Simulation summary

Crystal & Space group & expt. & Method & Result \\
\hline
intermetallic MgCdSn$_{2}$Bi$_{4}$ & I$\bar{4}$ & - & DFT (r2SCAN) & calculated density 6.612 g/cm^3; average nearest-neighbor distance ⟨d$_{NN}$⟩ 2.900 Å; a-axis length 6.749 Å; c 13.34 Å; average nearest-neighbor distance at the 4-coordinate Bi site 2.911 Å \\
W5Mo & P-3m1 & - & DFT (r2SCAN) & calculated density 17.72 g/cm^3; average nearest-neighbor distance ⟨d$_{NN}$⟩ 2.740 Å; a-axis length 4.476 Å; c 5.483 Å; mean radius of the first coordination shell around the tungsten site 2.900 Å \\
intermetallic Pt$_{2}$Cu$_{2}$Al & I4/mmm & - & DFT-PBEsol & calculated density 13.72 g/cm^3; average nearest-neighbor distance ⟨d$_{NN}$⟩ 2.535 Å; a-axis length 2.846 Å; c 16.27 Å; average nearest-neighbor distance at the 8-coordinate Pt site 2.625 Å \\
AsBaFZn & P4/nmm & a = 4.238, c = 9.528 Å (tetragonal ZrCuSiAs-type, 300 K, powder XRD) & DFT (r2SCAN) & calculated density 5.747 g/cm^3; average nearest-neighbor distance ⟨d$_{NN}$⟩ 2.607 Å; a-axis length 4.235 Å; c 9.559 Å; average nearest-neighbor distance at the 4-coordinate Ba site 2.631 Å \\
magnesium hafnium nitride (MgHfN$_{2}$) & Pnma & - & DFT (r2SCAN) & calculated density 7.377 g/cm^3; average nearest-neighbor distance ⟨d$_{NN}$⟩ 2.091 Å; a-axis length 6.368 Å; b 4.418 Å; c 7.386 Å; average nearest-neighbor distance at the 5-coordinate Hf site 2.137 Å \\
magnesium zinc cadmium oxide (Mg$_{4}$ZnCdO$_{6}$) & C2/m & - & DFT (r2SCAN) & calculated density 5.099 g/cm^3; average nearest-neighbor distance ⟨d$_{NN}$⟩ 2.075 Å; a-axis length 5.274 Å; b 9.211 Å; c 5.269 Å; interaxial angle β in the conventional cell 109.2 ° \\
intermetallic TaCo$_{2}$Al & P4/mmm & - & DFT (r2SCAN) & calculated density 10.76 g/cm^3; average nearest-neighbor distance ⟨d$_{NN}$⟩ 2.503 Å; a-axis length 2.779 Å; c 6.506 Å; average nearest-neighbor distance at the 13-coordinate Co site 2.653 Å \\
cesium rubidium tungsten fluoride (Cs$_{2}$RbWF$_{6}$) & Fm$\bar{3}$m & - & DFT (r2SCAN) & calculated density 5.212 g/cm^3; average nearest-neighbor distance ⟨d$_{NN}$⟩ 2.367 Å; a-axis length 9.388 Å; average nearest-neighbor distance at the 6-coordinate Rb site 2.641 Å \\
Br$_{2}$ClF$_{4}$ILi$_{4}$ & Amm2 & - & DFT (r2SCAN) & calculated density 3.260 g/cm^3; average nearest-neighbor distance ⟨d$_{NN}$⟩ 2.033 Å; c 22.34 Å; average nearest-neighbor distance at the 5-coordinate Li site 2.155 Å \\
Al3ZnIn2 & P4/mmm & - & DFT (r2SCAN) & calculated density 5.425 g/cm^3; average nearest-neighbor distance ⟨d$_{NN}$⟩ 2.883 Å; a-axis length 3.022 Å; c 12.60 Å; mean radius of the first coordination shell around the aluminum site 3.032 Å \\
Al2LaPtGa & I4mm & - & DFT-PBEsol & calculated density 7.720 g/cm^3; average nearest-neighbor distance ⟨d$_{NN}$⟩ 2.619 Å; a-axis length 4.278 Å; c 10.76 Å; average nearest-neighbor distance at the 8-coordinate Al site 2.805 Å \\
Li2AgAsS4 & I-42m & - & DFT (r2SCAN) & calculated density 3.247 g/cm^3; average nearest-neighbor distance ⟨d$_{NN}$⟩ 2.286 Å; a-axis length 5.642 Å; c 10.44 Å; average nearest-neighbor distance at the 8-coordinate Ag site 3.211 Å \\
Ag2LaZn3 & P6/mmm & - & DFT (r2SCAN) & calculated density 7.942 g/cm^3; average nearest-neighbor distance ⟨d$_{NN}$⟩ 2.799 Å; a-axis length 5.449 Å; c 4.479 Å; average nearest-neighbor distance at the 6-coordinate Ag site 2.737 Å \\
beryllium mercury oxide (BeHg$_{2}$O$_{3}$) & Imm2 & - & DFT-PBEsol & calculated density 9.914 g/cm^3; average nearest-neighbor distance ⟨d$_{NN}$⟩ 1.845 Å; a-axis length 3.052 Å; b 9.891 Å; c 5.085 Å; average nearest-neighbor distance at the 4-coordinate Hg site 2.261 Å \\
hafnium zirconium oxide (Hf$_{5}$ZrO$_{3}$) & P31m & - & DFT (r2SCAN) & calculated density 12.34 g/cm^3; a-axis length 5.565 Å; c 5.177 Å; mean radius of the first coordination shell around the hafnium site 2.884 Å \\
intermetallic Ca$_{10}$CuAg & I4/mmm & - & DFT (r2SCAN) & calculated density 2.190 g/cm^3; average nearest-neighbor distance ⟨d$_{NN}$⟩ 3.467 Å; a-axis length 5.322 Å; c 30.62 Å; mean bond length at the Ag site for 8-fold coordination 3.171 Å; mean bond length at the Cu site for 8-fold coordination 3.171 Å \\
BBiIn$_{4}$P$_{4}$ & Imm2 & - & DFT (r2SCAN) & calculated density 5.427 g/cm^3; average nearest-neighbor distance ⟨d$_{NN}$⟩ 2.465 Å; a-axis length 3.985 Å; b 4.060 Å; c 30.37 Å; average nearest-neighbor distance at the 4-coordinate B site 2.218 Å \\
Ge$_{2}$SeTe$_{3}$ & Cm & - & rVV10 & calculated density 5.092 g/cm^3; average nearest-neighbor distance ⟨d$_{NN}$⟩ 2.572 Å; a-axis length 11.50 Å; b 6.507 Å; c 6.248 Å; interaxial angle β in the conventional cell 122.1 ° \\
lanthanum hafnium oxide (La$_{2}$Hf$_{2}$O$_{7}$) & C2/m & La2Hf2O7 (pyrochlore, Fd-3m): density 7.84 g/cm³ & DFT (r2SCAN) & calculated density 6.282 g/cm^3; average nearest-neighbor distance ⟨d$_{NN}$⟩ 2.040 Å; a-axis length 7.094 Å; b 10.09 Å; c 5.615 Å; interaxial angle β in the conventional cell 100.8 ° \\
titanium niobium ruthenium nitride (TiNb$_{2}$RuN$_{2}$) & Imm2 & - & DFT (r2SCAN) & calculated density 8.101 g/cm^3; average nearest-neighbor distance ⟨d$_{NN}$⟩ 2.107 Å; a-axis length 4.255 Å; b 4.305 Å; c 8.119 Å; average nearest-neighbor distance at the 3-coordinate Nb site 2.148 Å \\
AsCMoTi & P$\bar{6}$m2 & - & DFT (r2SCAN) & calculated density 7.279 g/cm^3; average nearest-neighbor distance ⟨d$_{NN}$⟩ 2.272 Å; a-axis length 3.207 Å; c 11.82 Å; average nearest-neighbor distance at the 3-coordinate Mo site 2.158 Å \\
cobalt strontium iodide (CoSr$_{2}$I$_{6}$) & C2/m & - & r²SCAN+rVV10 & calculated density 5.148 g/cm^3; average nearest-neighbor distance ⟨d$_{NN}$⟩ 2.983 Å; a-axis length 13.99 Å; b 4.438 Å; c 10.35 Å; interaxial angle β in the conventional cell 92.62 ° \\
intermetallic NiSn & Cmcm & - & DFT-PBEsol & calculated density 9.244 g/cm^3; average nearest-neighbor distance ⟨d$_{NN}$⟩ 2.570 Å; a-axis length 3.374 Å; b 9.507 Å; c 3.974 Å; average nearest-neighbor distance at the 9-coordinate Ni site 2.638 Å \\
intermetallic Zr$_{2}$CuAl & I4/mmm & - & DFT (r2SCAN) & calculated density 6.207 g/cm^3; average nearest-neighbor distance ⟨d$_{NN}$⟩ 2.901 Å; a-axis length 4.382 Å; c 7.605 Å; average nearest-neighbor distance at the 12-coordinate Cu site 2.967 Å \\
LaIrPt & Imma & - & DFT (r2SCAN) & calculated density 15.01 g/cm^3; average nearest-neighbor distance ⟨d$_{NN}$⟩ 2.891 Å; a-axis length 5.448 Å; b 5.502 Å; c 7.769 Å; average nearest-neighbor distance at the 6-coordinate Pt site 2.736 Å \\
Al$_{2}$AsBi$_{4}$Ga$_{3}$ & Imm2 & - & DFT (r2SCAN) & calculated density 6.479 g/cm^3; average nearest-neighbor distance ⟨d$_{NN}$⟩ 2.676 Å; a-axis length 4.394 Å; b 4.404 Å; c 31.10 Å; average nearest-neighbor distance at the 4-coordinate Bi site 2.729 Å \\
zirconium tin selenide (ZrSn$_{3}$Se$_{8}$) & R$\bar{3}$m & - & r²SCAN+D3(BJ) & calculated density 5.609 g/cm^3; average nearest-neighbor distance ⟨d$_{NN}$⟩ 2.707 Å; a-axis length 7.648 Å; c 18.92 Å; mean bond length at the Sn site for 6-fold coordination 2.713 Å; mean bond length at the Zr site for 6-fold coordination 2.712 Å \\
K2AgAuH6 & I4/mmm & - & hybrid DFT (HSE06) & calculated density 4.268 g/cm^3; average nearest-neighbor distance ⟨d$_{NN}$⟩ 1.930 Å; a-axis length 5.826 Å; c 8.921 Å; mean bond length at the Au site for 2-fold coordination 1.645 Å; mean bond length at the Ag site for 2-fold coordination 1.719 Å \\
intermetallic Mg$_{3}$ZrPd$_{4}$ & P4/mmm & - & DFT (r2SCAN) & calculated density 7.446 g/cm^3; average nearest-neighbor distance ⟨d$_{NN}$⟩ 2.760 Å; a-axis length 3.143 Å; c 13.31 Å; average nearest-neighbor distance at the 14-coordinate Zr site 3.035 Å \\
intermetallic MgZr$_{2}$In & Fm$\bar{3}$m & - & DFT (r2SCAN) & calculated density 6.117 g/cm^3; average nearest-neighbor distance ⟨d$_{NN}$⟩ 3.049 Å; a-axis length 7.042 Å; average nearest-neighbor distance at the 8-coordinate Zr site 3.049 Å \\
intermetallic Ir$_{2}$CdAl & P4/mmm & - & DFT (r2SCAN) & calculated density 14.53 g/cm^3; average nearest-neighbor distance ⟨d$_{NN}$⟩ 2.635 Å; a-axis length 3.018 Å; c 6.572 Å; average nearest-neighbor distance at the 8-coordinate Cd site 2.825 Å \\
Zn2Cd2SSeTe2 & Fmm2 & - & hybrid DFT (HSE06) & calculated density 5.356 g/cm^3; average nearest-neighbor distance ⟨d$_{NN}$⟩ 2.525 Å; a-axis length 8.500 Å; b 8.637 Å; c 12.19 Å; mean bond length at the Cd site for 4-fold coordination 2.709 Å \\